[PET-MAD-S 1.6 (machine-learned potential)] CoNiGeSi in Pmc21, -1.5% uniaxial strain along [100]: strain-induced change in total energy = 0.852 meV atom⁻¹, uniaxial tensile stress (negative in compression) = -1.425 GPa
[PET-MAD-S 1.6+D3(BJ) (machine-learned potential)] In7 P3 Sb4 in No. 160: elastic stiffness constant C44 = 20.32 GPa, polycrystalline Poisson's ratio ν (Hill average) = 0.308, HV (empirical estimate) = 3.445 GPa, longitudinal wave speed cL in a polycrystal = 3.895 km s⁻¹, transverse wave speed cT in a polycrystalline solid = 2.053 km s⁻¹, Debye characteristic temperature from elastic data = 219.2 K
[WC] ordered Cd0.5Zn0.5Te in No. 160, -3.6% biaxial strain in the (0001) plane, other dimensions held: effective mass of electrons = 0.06 mₑ
[PBEsol] zincblende Si0.5Ge0.5: mean atomic volume = 21.3 Å³/atom
[MACE-MPA-0 (machine-learned potential)] CoNi3Cu2Sn2 in Pm: lowest Γ-point phonon frequency excluding acoustic modes (imaginary reported as negative) = 84.69 cm^-1
[PBE+D3(BJ)] Al3B5Sb8 in P3m1: mean atomic volume = 19.9 Å³/atom
[PBE] Co1 Nb1 V1 in No. 38: mean atomic volume = 14.0 Å³/atom
[SCAN] ordered W0.875Mo0.125 in No. 12, +2.4% biaxial strain in the (001) plane: electronic density of states near the Fermi level (within about 0.2 eV) = 0.461 states/eV per atom
[PET-OMat-S (machine-learned potential)] Co1 Ni2 Pd1 in No. 160: mean atomic volume = 12.1 Å³/atom
[PBE] HfAl in P-6m2: mean atomic volume = 19.7 Å³/atom
[PBE] body-centered tetragonal elemental tin in No. 139: electronic density of states near the Fermi level (within about 0.2 eV) = 0.550 states/eV per atom, average band velocity magnitude at EF = 14.82 10⁵ m/s, G_Hill = 7.92 GPa, VRH Young's modulus = 22.48 GPa, elastic stiffness constant C11 = 54.14 GPa, elastic stiffness constant C12 = 48.88 GPa; vs experiment: Sn (I41/amd): shear modulus 20.8 GPa, Young's modulus 45 GPa (approximate)
[HSE06@PBE] ordered CsBr0.5I0.5 in No. 123: theoretical smallest valence-to-conduction band gap at the same k-point = 4.636 eV
[PBEsol] C1 Cu1 N1 Se1 in No. 160: lowest Γ-point phonon frequency excluding acoustic modes (imaginary reported as negative) = 121.6 cm^-1, mean high-frequency relative permittivity = 5.017, n∞ (orientational average) = 2.240, optical anisotropy Δn (ne − no) = 0.442
[PET-MAD-S 1.6 (machine-learned potential)] Lu2 Y1 in No. 166: bulk modulus = 41 GPa
[HSE06@PBE] Br3 Cl3 Cs2 Pb1 Sn1 in No. 6, at 4.5 GPa: theoretical energy band gap = 1.73 eV
[r2SCAN] Ga2 Ge1 Te4 in No. 119, at 4 GPa: theoretical energy band gap = 0.00 eV
[r2SCAN] stumpflite (PtSb): mean atomic volume = 20.9 Å³/atom; vs experiment: volume 20.20 Å³/atom (diffraction)
[r2SCAN] Sn3SiO8 in R-3 (remark: doubtful: it includes the strain energy of another functional's geometry): E_f = -1.96 eV/atom
[r2SCAN+D3(BJ)] Nb1 S1 Se3 W1 in No. 156, +1% biaxial strain in the (0001) plane: theoretical energy band gap = 0.00 eV
[SCAN] ScNbO4 in Cmmm, +1.2% shear strain between [100] and [001]: effective mass of electrons = 0.87 mₑ
[GFN1-xTB (tight binding)] Nb1 Se8 W3 in No. 187, +2% biaxial strain in the (0001) plane: electronic density of states near the Fermi level (within about 0.4 eV) = 0.294 states/eV per atom, strain-induced change in total energy = 8.086 meV atom⁻¹, average in-plane stress (tensile positive) = 3.342 GPa
[r2SCAN] lithium cobalt dioxide in No. 123 (remark: doubtful: it includes the strain energy of another functional's geometry): energy difference ΔE with respect to the R-3m phase = 223.2 meV atom⁻¹
[PBEsol] ordered AlAs0.75Sb0.25 in No. 25, on the lattice of Ga4As3Sb: effective mass of electrons = 0.22 mₑ
[WC] Bi2CuO4 in I4/mmm (remark: doubtful): electronic density of states near the Fermi level (within about 0.2 eV) = 0.209 states/eV per atom
[SCAN] Al1 Ga1 In1 N3 in No. 156, +1.5% biaxial strain in the (11-20) plane: theoretical energy band gap = 1.78 eV
[SCAN] ZnSiN2 in P-6m2 (remark: doubtful): electronic density of states near the Fermi level (within about 0.2 eV) = 0.085 states/eV per atom
[PBE] Cu1 Li1 Ni1 Ti1 in No. 99: density = 5.401 g/cm3, avg. NN distance rNN = 2.545 Å, unit-cell edge length a = 3.010 Å, cell parameter along the c axis = 6.009 Å, average distance from the Li site to its 14 nearest neighbors = 2.797 Å
[PW91+U] cubic CuRh2O4, at 6 GPa: theoretical energy band gap = 0.00 eV
[PBE] Br1 Cs1 O3 in No. 160: mean atomic volume = 22.0 Å³/atom
[PBEsol] VSnS4, sheet, -2% uniaxial strain in its plane, at right angles to a shortest lattice vector: total magnetic moment per atom = 0.11 μB per atom
[EAM (force field)] FeCoPdNi in Pmmm: mean atomic volume = 12.3 Å³/atom
[r2SCAN] Fe1 O2 Zn1 in No. 123, on the lattice of CdFeO2: total magnetic moment per atom = 0.95 μB per atom